Simulation summary

stannite Cu2CdSiTe4 [I-42m], point defect Pt_Cd, 1 in 4 | SevenNet-l3i5+D3(BJ) (machine-learned potential) | substitution energy 1.0 eV
HfRuSi [Pnma], (100) surface plane, 6.4 Å film | PET-OMAD-S (machine-learned potential) | surface energy per unit area 2.6 J/m2
La4Pt3Ni [Pmm2] | GGA-PBEsol | DOS near E_F (about ±0.4 eV) 0.736 states/eV per atom
Mg3ZnSeS2Te [Pmm2] | HSE | ΔH_mix relative to Mg3ZnSe3Te (Pmm2) and Mg3ZnS3Te (Pmm2) 9.751 meV/atom
Zr3FeSi3 [C2/m], Ge substituting for Si (next to 3 Fe), 1 in 18 | GGA-PBEsol | DOS near E_F (about ±0.4 eV) 0.545 states/eV per atom
V4InC2Sb [P-6m2] | r²SCAN | V/N 13 Å^3/atom
α-manganese molybdate | r²SCAN (remark: not the ground state) | lattice constant a 10.48 Å | b lattice parameter 9.476 Å | lattice parameter c 7.139 Å | ∠(a, c) of the conventional cell 106.7 ° [lab value: a = 10.469, b = 9.516, c = 7.143 Å (single crystal, single-crystal X-ray diffraction, on the paper's own axes)]
Mg3La4Ge [P4/mmm], point defect Cd_Mg (14-fold site), 1 in 12 | mBEEF | DOS near E_F (about ±0.4 eV) 0.912 states/eV per atom